{"compound": "AlN", "space_group": "R3m", "method": "DFT-LDA", "calculated E_gap [eV]": 3.78, "experiment": "AlN (adamantine, P63mc): band gap = 6.2 eV (300 K)"}
{"compound": "TiBaO3", "space_group": "Amm2", "system": "+2.25% [001]/[010] shear strain", "method": "DFT (PBEsol)", "calculated lowest direct band-gap energy E_dir [eV]": 2.395, "experiment": "unstrained TiBaO3 (tetragonal, P4mm): smallest direct gap = 3.13 eV (single crystal, 298 K, from k^2 extrapolation, optical absorption edge)"}
{"compound": "Mg2Si2PSb3", "space_group": "C2", "method": "OFR2", "mh* (harmonic average over directions) [m₀]": 0.229}
{"compound": "BaAgF6", "space_group": "R-3m", "method": "DFT (PBEsol)", "formation enthalpy [eV per atom]": -2.04}
{"compound": "AlCd2AgS4", "space_group": "I-42m", "method": "PET-OMat-S+D3(BJ) (machine-learned potential)", "remark": "without LO-TO splitting", "highest optical phonon frequency at Γ [1/cm]": 431}
{"compound": "PbSrAg4O4", "space_group": "C2", "method": "DFT (PBEsol)", "crystallographic density Dx [g/cm3]": 7.542, "mean distance to the closest neighbouring atom [Å]": 2.109, "cell length a [Å]": 8.685, "unit cell dimension b [Å]": 8.510, "unit-cell edge length c [Å]": 6.217, "angle β between the conventional lattice vectors a and c [°]": 130.8}
{"compound": "HfRuI2Br4", "space_group": "C2/m", "method": "vdW-DF", "atomic volume [Å^3/atom]": 35.5}
{"compound": "Nb2HfO4", "space_group": "I4_1/amd", "method": "hybrid DFT (HSE06)", "remark": "doubtful: this method may have relaxed the cell to another structure than the given one", "DOS within ~0.4 eV of EF [states/eV per atom]": 0.242}
{"compound": "Pd2TlRbCs2S4", "space_group": "Cm", "method": "HSEsol", "ω_max(Γ) of the simulation cell [1/cm]": 340.6, "enthalpy of mixing ΔH_mix from the Imm2 end members CsRbPdS2 and CsTlPdS2 [meV per atom]": -1.870}
{"compound": "ZnMgO2", "space_group": "P3m1", "method": "DFT (PBEsol)", "calculated E_gap [eV]": 1.73, "experiment": "ZnMgO2 (alloy, P63mc): band gap = 4.5 eV (film)"}
{"compound": "Ga2ScLa", "space_group": "P4/mmm", "system": "[001] axis strained uniaxially by +1%", "method": "DFT-LDA", "DOS within ~0.2 eV of EF [states/eV per atom]": 0.595, "Fermi-surface average of vF [10⁵ m/s]": 3.656, "strain energy Es [meV per atom]": 0.558, "stress along the uniaxial loading direction (positive for tension) [GPa]": 0.837}
{"compound": "HgCd2MgTe4", "space_group": "I-42m", "method": "GLLB-SC", "electron band mass [m₀]": 0.11}
{"compound": "Sn2Si3", "space_group": "Imm2", "system": "pressure: 1.5 GPa", "method": "PET-OMAD-S (machine-learned potential)", "softest optical mode frequency at q = 0 (negative if unstable) [1/cm]": 36.05}
{"compound": "HfSiC2", "space_group": "P6_3mc", "system": "pressure: 2.5 GPa", "method": "DFT (r2SCAN)", "remark": "without LO-TO splitting", "highest optical phonon frequency at Γ [1/cm]": 873}
{"compound": "B19 IrW", "system": "+0.75% isotropic strain within the (100) plane", "method": "DFT (PBEsol)", "DOS within ~0.2 eV of EF [states/eV per atom]": 0.624, "Fermi-surface average of vF [10⁵ m/s]": 5.721, "strain energy Es [meV per atom]": 3.639, "half-trace of the in-plane stress tensor (compression negative) [GPa]": 5.141}
{"compound": "InAl3O4Cl4", "space_group": "Fmm2", "method": "DFT-LDA", "formation enthalpy [eV per atom]": -2.42}
{"compound": "PtCrS2", "space_group": "R-3m", "method": "DFT (PBEsol)", "atomic volume [Å^3/atom]": 14.4}
{"compound": "Pd2W", "space_group": "Immm", "method": "DFT (PBEsol)", "atomic volume [Å^3/atom]": 14.6}
{"compound": "ZnRh2Ir", "space_group": "I4/mmm", "method": "SevenNet-0 (machine-learned potential)", "remark": "doubtful: it relaxed to a cell whose proportions differ from the given one's by over 8%", "Voigt–Reuss–Hill shear modulus [GPa]": 34.76, "E_VRH [GPa]": 99.33, "single-crystal elastic constant C11 [GPa]": 290.3, "single-crystal elastic constant C12 [GPa]": 177.5, "single-crystal elastic constant C13 [GPa]": 240.4, "single-crystal elastic constant C33 [GPa]": 253.5}
{"compound": "Al3RhTi2", "space_group": "P3m1", "method": "PET-OMat-S (machine-learned potential)", "atomic volume [Å^3/atom]": 16.1}
{"compound": "WZnO4", "space_group": "P2/c", "method": "DFT (PBEsol)", "formation enthalpy [eV per atom]": -1.99, "experiment": "formation enthalpy = -293 kcal/mol (298 K)"}
{"compound": "Cd2PbSeTe2", "space_group": "P3m1", "method": "optB86b-vdW", "remark": "doubtful: it includes the strain energy of another functional's geometry", "formation enthalpy [eV per atom]": -0.38}
{"compound": "PdCo2FeN", "space_group": "P4/mmm", "system": "+2.25% [110]/[001] shear strain", "method": "LDA+SOC", "magnetic moment per atom [Bohr magnetons per atom]": 1.16}
{"compound": "Ga2AlZn3Y6", "space_group": "Immm", "system": "[001] axis strained uniaxially by +2.4%", "method": "HISS", "atomic volume [Å^3/atom]": 23.2}
{"compound": "Al2Co2SiGe", "space_group": "Imma", "method": "HISS", "calculated E_gap [eV]": 0.00}
{"compound": "ZnCuBa2", "space_group": "R3m", "method": "DFT (PBEsol)", "room-temperature resistivity [micro-ohm cm]": 35.0}
{"compound": "CuPb2O4", "space_group": "I4/mmm", "method": "optB86b-vdW", "DOS within ~0.2 eV of EF [states/eV per atom]": 0.412}
{"compound": "ZrHfY", "space_group": "P3m1", "method": "SevenNet-l3i5 (machine-learned potential)", "formation enthalpy [eV per atom]": 0.10}
{"compound": "Ga4AuRu2", "space_group": "I4/mmm", "method": "hybrid DFT (HSE06)", "formation enthalpy [eV per atom]": -0.26}
{"compound": "Al2In2P3As", "space_group": "R3m", "system": "[0001] axis strained uniaxially by +1%", "method": "DFT (r2SCAN)", "atomic volume [Å^3/atom]": 23.8}
{"compound": "Cu2LaB2C", "space_group": "I4/mmm", "method": "PET-MAD-S 1.6 (machine-learned potential)", "remark": "without LO-TO splitting", "highest optical phonon frequency at Γ [1/cm]": 1130}
{"compound": "AlGa2P2Sb", "space_group": "Cm", "method": "DFT (r2SCAN)", "remark": "doubtful", "direction-averaged optical dielectric constant": 10.19, "directionally averaged long-wavelength refractive index": 3.193}